Sr3NiAs2O9 (P-3m1) was studied in optB88-vdW, where its calculated bandgap energy equals 0.00 eV.
Within PBEsol, Mn3Co5Pd2 (P3m1) is found to have a density of states N(E) averaged over approximately E_F ± 0.2 eV of 1.296 states/eV per atom, a degree of spin polarisation around E_F of -4.33 % and a largest local magnetic moment (spin contribution) of 1.807 Bohr magnetons.
ZrTaTi2V2Ru2 (P-4m2) was studied in HSEsol, where its density of states N(E) averaged over approximately E_F ± 0.4 eV equals 0.463 states/eV per atom and its largest local magnetic moment (spin contribution) equals 2.315 Bohr magnetons.
AlO (Imm2) (-3% biaxial strain in the (010) plane, other dimensions held) was studied in TASK (remark: doubtful), where its CBM effective mass equals 0.57 m_0.
TaAlGe (Cmcm) was studied in MS2, where its density of states N(E) averaged over approximately E_F ± 0.2 eV equals 0.271 states/eV per atom.
Within PBEsol, Rh2Ni (P-3m1) is found to have a volume of 12.6 Å³ per atom.
Sr3Fe2SnO9 (P-3m1) was studied in PBEsol, where its net magnetization equals 0.49 μ_B/atom.
Within SCAN+rVV10, Sr2MgSe3 (Immm) is found to have a ΔE_f of -1.96 eV per atom.
ScCrO4 (Cmcm) was studied in PBEsol, where its ΔE_f equals -2.54 eV per atom.
Within r2SCAN, Pt7Co (I4/mmm) (remark: not the ground state; doubtful: it includes the strain energy of another functional's geometry) is found to have a ΔE_f of -0.07 eV per atom.
Within PET-OMAD-S (machine-learned potential), Sc4AuAg2Al (R-3m) (on the lattice of Sc4AuAg2In) is found to have a bulk elastic modulus of 79 GPa.
Pt2NiZn (I4/mmm) (spins alternating (110) planes) was studied in PBEsol, where its net magnetization equals 0.00 μ_B/atom.
Within rev-vdW-DF2, SrPbZn2O2S2 (P3m1) (+2.4% uniaxial strain along [11-20]) is found to have an absorption edge at α = 10 μm⁻¹ of 2.966 eV, a reflectance (589 nm) of 23.65 %, a n at 589 nm of 2.893, an extinction coefficient k at 589 nm of 0.006, a n at 193 nm of 2.095 and an extinction coefficient k at 193 nm of 1.778.
Within MACE-MPA-0 (machine-learned potential), Mn8Ga (I4/mmm) is found to have a ΔE_f of -0.04 eV per atom.
CsPdAu3C6N6 (P312) was studied in TPSS (remark: doubtful: it includes the strain energy of another functional's geometry), where its ΔE_f equals 0.31 eV per atom.
When V3Ge (Pm-3n) is measured, the volume is 13.65 Å³/atom (diffraction). Within LDA, A15 V3Ge (Pm-3n) is found to have a volume of 12.6 Å³ per atom.
ZrAu2Al (P63/mmc) (-1.6% biaxial strain in the (0001) plane) was studied in r2SCAN, where its volume equals 18.2 Å³ per atom.
SnGe2Si2 (Imm2) (+4.5% uniaxial strain along [100]) was studied in r2SCAN, where its length of lattice vector a equals 4.243 angstrom, its length of lattice vector b equals 4.054 angstrom, its c equals 28.42 angstrom, its theoretical density equals 4.350 g cm⁻³, its nearest-neighbor distance averaged over all atoms equals 2.480 angstrom and its shortest center-to-vertex distance in the Si coordination polyhedron equals 2.407 angstrom.
Within HSE06+D3(BJ), C6HBr2N3O6 (C2) (at 1.5 GPa) is found to have a calculated bandgap energy of 3.49 eV.
CuMnO2 (P-1) (+2% uniaxial strain along [100]) was studied in MS0, where its net magnetization equals 0.00 μ_B/atom.
Within HSE06, LuScSi (I4/mmm) is found to have a density of states N(E) averaged over approximately E_F ± 0.2 eV of 0.681 states/eV per atom.
CaAu4Bi4 (I4/m) was studied in HSE06, where its volume equals 27.0 Å³ per atom.
Sr2Rh2Pd (Immm) was studied in PET-OMat-S (machine-learned potential), where its ΔE_f equals -0.32 eV per atom.
Within TASK, SnZn2SeTe2 (P3m1) is found to have a hole eff. mass (directional harmonic avg.) of 0.368 m_0.